DFT results

SevenNet-0 (machine-learned potential) gives CdZn3O4 [Cm] a formation enthalpy of -1.34 eV/atom.
PBEsol predicts that orthorhombic Co2FeGaTi2 [Cmcm] (remark: doubtful: it includes the strain energy of another functional's geometry) has a formation enthalpy of -0.39 eV/atom.
PBEsol gives LiGaS2 [P-3m1] a formation enthalpy of -0.95 eV/atom.
PBEsol predicts that tetragonal Co5FeMn2 [I4/mmm] has a formation enthalpy of 0.05 eV/atom.
r²SCAN+D3(BJ) gives an atomically thin sheet of trigonal ordered InSe0.5S0.5 [P3m1] (1 layer) (remark: doubtful: it includes the strain energy of another functional's geometry) a formation enthalpy of -0.66 eV/atom.
optB88-vdW predicts that monoclinic Mo2S3Se3W [Cm] (remark: doubtful: it includes the strain energy of another functional's geometry) has a formation enthalpy of -0.81 eV/atom.
PBE gives LaGe2NbO8 [I-4m2] (remark: doubtful: it includes the strain energy of another functional's geometry) a formation enthalpy of -2.17 eV/atom.
PBE predicts that tetragonal BaCuGaP2 [I-4m2] has a formation enthalpy of -0.60 eV/atom.
rev-vdW-DF2 gives an atomically thin sheet of tetragonal BaF4Sn [P4/nmm] (1 layer) a formation enthalpy of -3.18 eV/atom.
revPBE predicts that KNaTaNbO6 [Pmmm] has a formation enthalpy of -2.50 eV/atom.
As measured, Na3Sb (P63/mmc) has a formation enthalpy of -197.5 kJ/mol (298 K). PET-OMat-S (machine-learned potential) predicts that Na3As-type Na3Sb has a formation enthalpy of -0.43 eV/atom.
r2SCAN predicts that tetragonal ordered W0.5Mo0.5O3 [P4/n] (remark: doubtful: it includes the strain energy of another functional's geometry) has a formation enthalpy of -2.18 eV/atom.
r²SCAN+rVV10 predicts that monoclinic S4Se2Sn2Ti [Cm] (remark: doubtful: it includes the strain energy of another functional's geometry) has a formation enthalpy of -0.80 eV/atom.
Experimentally, ClKO3 (P21/m) has a formation enthalpy of -397.73 kJ/mol (298.15 K). optB86b-vdW gives monoclinic ClKO3 (remark: doubtful: it includes the strain energy of another functional's geometry) a formation enthalpy of -0.91 eV/atom.
r2SCAN gives tetragonal CoHfNiSi2 [I-4m2] a formation enthalpy of -0.72 eV/atom.
MACE-MPA-0 (machine-learned potential) gives orthorhombic Fe3NiPdPt [Amm2] a formation enthalpy of -0.11 eV/atom.
SevenNet-0 (machine-learned potential) gives CdHgPI [Pmm2] a formation enthalpy of -0.23 eV/atom.
PBE+D4 predicts that orthorhombic As3B2Ga [Cmc21] (remark: doubtful: it includes the strain energy of another functional's geometry) has a formation enthalpy of -0.03 eV/atom.
PET-OMat-S (machine-learned potential) gives cubic HfNiSi [F-43m] a formation enthalpy of -0.81 eV/atom.
SevenNet-0 (machine-learned potential) predicts that monoclinic CaF12Mg7O2 [Pm] has a formation enthalpy of -3.33 eV/atom.
PBE predicts that TiNbSi4 [F222] has a formation enthalpy of -0.56 eV/atom.
LDA gives InGaSe2 [P3m1] a formation enthalpy of -0.50 eV/atom.
PBE predicts that rhombohedral ordered Sc0.5In0.5N [R-3m] (remark: doubtful: it includes the strain energy of another functional's geometry) has a formation enthalpy of -0.96 eV/atom.
Experimentally, O2Si (alpha quartz, P3121) has a formation enthalpy of -910.94 kJ/mol. PBEsol gives orthorhombic tridymite (O2Si) [C2221] (remark: doubtful: it includes the strain energy of another functional's geometry) a formation enthalpy of -2.88 eV/atom.